Task: estimate the GFN1-xTB (tight binding) result for 27R-CSi (-0.8% isotropic strain within the (0001) plane).
Answer: volume 11 Å^3/atom
In the lab, unstrained CSi (27-layer polytype, R3m) shows a volume of 10.34 Å³/atom (diffraction).

Q: What does r2SCAN meta-GGA give for phi-AgIn2 in I4/mcm?
A: The volume is 22 Å^3/atom.
Experimentally, AgIn2 (I4/mcm) has a volume of 22.17 Å³/atom (diffraction).